First-principles data

1. Sn₂VTa in I4mm, at 3 GPa: LDA cell volume per atom 19 Å³ per atom
2. ZnMgO₂ in P-4m2: r²SCAN cell volume per atom 12 Å³ per atom
3. Be₄SO₃ in Amm2, (001) plane strained biaxially by +2%: optB86b-vdW cell volume per atom 9 Å³ per atom
4. CdZr₄SiC₂ in P-6m2: SevenNet-0 (machine-learned potential) cell volume per atom 17 Å³ per atom
5. Se in C2/m: vdW-DF cell volume per atom 36 Å³ per atom; vs lab value: Se (P21/c): volume = 28.47 Å³/atom (173 K, diffraction)
6. Ga₂AgKS₄ in I-42m: r²SCAN cell volume per atom 24 Å³ per atom
7. TiPbF₆ in Fm-3m: LDA cell volume per atom 19 Å³ per atom
8. Al₂In₂N₃P in Cm, uniaxially strained by +1.5% along [001]: BEEF-vdW cell volume per atom 16 Å³ per atom
9. GeSi₃ in P3m1, at 4 GPa: Tersoff (force field) cell volume per atom 20 Å³ per atom
10. Y2ZrRh3 in P-3m1: LDA cell volume per atom 18 Å³ per atom
11. ZnAgAu₂ in P4/mmm, at 12 GPa: HSE06 cell volume per atom 15 Å³ per atom
12. Ge₆SiC in P3m1, (0001) plane strained biaxially by -1.5%: PET-OMAD-S (machine-learned potential) cell volume per atom 19 Å³ per atom
13. TiNbSi4C6 in Pmm2: r2SCAN-L cell volume per atom 11 Å³ per atom
14. Ga₃In₄N₃As₄ in R3m: GGA-PBEsol cell volume per atom 20 Å³ per atom
15. HfNbSi2CGe3 in Cm: r²SCAN cell volume per atom 17 Å³ per atom
16. NiCoLa₂O₆ in R-3: r²SCAN cell volume per atom 11 Å³ per atom
17. NbMo2Se2Te4 in P-6m2: r2SCAN+rVV10 cell volume per atom 25 Å³ per atom
18. AgZn2InSe4 in I-42m: GGA-PBEsol cell volume per atom 25 Å³ per atom
19. TiBaN₂ in P4/nmm: MS1 cell volume per atom 16 Å³ per atom
20. Zn₄CdMg₃Se₈ in P3m1: r²SCAN cell volume per atom 25 Å³ per atom
21. RuCrTa₂ in Fm-3m: rMS-RPBEl cell volume per atom 15 Å³ per atom
22. Ga₂SbP in I-42d: r²SCAN cell volume per atom 24 Å³ per atom
23. ZrTiGe in P4/nmm: HSE12s+SOC cell volume per atom 18 Å³ per atom
24. GaAuS₂ in I-42d: PBEsol+SOC cell volume per atom 21 Å³ per atom
25. ScCuSe₂ in I-42d: PBEsol+U cell volume per atom 24 Å³ per atom
26. AgRu₃NbTi in Amm2: r²SCAN cell volume per atom 15 Å³ per atom
27. AlCuRh₂ in Fm-3m: GGA-PBEsol cell volume per atom 13 Å³ per atom
28. Sr3NF3 in Pm-3m: r2SCAN+D3(BJ) cell volume per atom 19 Å³ per atom
29. Ge₅S₃Se₂ in R-3m: GGA-PBEsol cell volume per atom 20 Å³ per atom
30. Pb₃Mg₂S₃Se₂ in R-3m: HISS cell volume per atom 24 Å³ per atom
31. Ti2Cd in I4/mmm: r2SCAN+rVV10 cell volume per atom 18 Å³ per atom; vs lab value: volume = 18.36 Å³/atom (diffraction)
32. Ir₂NbAlCa in I-4m2: PET-OMat-S (machine-learned potential) cell volume per atom 20 Å³ per atom